How well do first-principles methods describe Rb5Zr4F21 (P21)?

Volume: calculated: r²SCAN+rVV10 16.14 Å³/atom; DFT-r2SCAN 16.67 Å³/atom | expt.: 16.77 Å³/atom (diffraction)